crystal; space group; system; theory; remark; result; experimental value
Li2TiF6; P-31m; -; LDA+U; -; volume 9.5 Å³/atom; Li2TiF6 (P42/mnm): volume 10.64 Å³/atom (diffraction)
Zr₆Al₃CN₂; C2/m, monoclinic; -; PET-OMAD-S (machine-learned potential); -; lowest optical phonon at the zone centre (negative if imaginary) 117.3 cm⁻¹; -
HfNi2Si2; I4/mmm; at 20 GPa; DFT-r2SCAN; -; lowest optical phonon at the zone centre (negative if imaginary) 170.0 cm⁻¹; -
Cd₃Zn₂Te₅; Imm2, orthorhombic; -; PET-OMat-S+D3(BJ) (machine-learned potential); -; "shear modulus (Hill average) 15.76 GPa; Young's modulus (Hill average) 42.05 GPa; Poisson's ratio (Hill average) 0.334; longitudinal speed of sound in a polycrystal 3.316 km/s; transverse speed of sound in a polycrystal 1.655 km/s; elastic Debye temperature 174.3 K"; -
Ca₂Ir₂GaSi; P4mm, tetragonal; -; DFT (LDA); -; density of states within about 0.4 eV of the Fermi level 0.433 states/eV per atom; -
Cs₂PbI₄; C2/m, monoclinic; -; r²SCAN+SOC; doubtful: it includes the strain energy of another functional's geometry; formation energy -1.45 eV/atom; -
AgScI₄; I4̄, tetragonal; at 3 GPa; DFT-r2SCAN; -; calculated band gap 2.58 eV; -
Zr4CoAg; P4/mmm; -; EAM (force field); -; bulk modulus 108 GPa; -
PbSnO₃; R3̄, rhombohedral; -; DFT (LDA); -; "mean electronic relative permittivity 4.454; long-wavelength refractive index (mean over directions) 2.111; birefringence (extraordinary less ordinary index) -0.095"; -
CuIn₂AsSe₂; I4̄m2, tetragonal; +3% biaxial strain in the (001) plane; MACE-MPA-0 (machine-learned potential); -; "energy relative to the unstrained cell 7.781 meV/atom; mean in-plane stress, positive in tension 1.503 GPa"; -
YScV₂O₈; I4̄, tetragonal; +1.5% biaxial strain in the (001) plane; DD-r²SCANH; -; calculated smallest direct gap 4.665 eV; -
Ta₃Pd₂; I4/mmm, tetragonal; +2% biaxial strain in the (001) plane, other dimensions held; DFT-PBEsol; -; "density of states within about 0.2 eV of the Fermi level 0.729 states/eV per atom; energy relative to the unstrained cell 19.13 meV/atom; mean in-plane stress, positive in tension 8.910 GPa"; -
HfZrZnIn; I4/mmm, tetragonal; at 15 GPa; DFT-r2SCAN; -; volume 17.7 Å³/atom; -
TiGeTe; P4/nmm, tetragonal; on the lattice of HfGeTe; DFT-HSE06; -; lowest optical phonon at the zone centre (negative if imaginary) 77.13 cm⁻¹; -
HfTi₂V₆Mn₃; Immm, orthorhombic; -1.2% biaxial strain in the (001) plane; BEEF-vdW; -; density of states within about 0.4 eV of the Fermi level 1.055 states/eV per atom; -
In2GaAlSb4; P3m1; -; DFT-PBEsol; -; volume 31.7 Å³/atom; -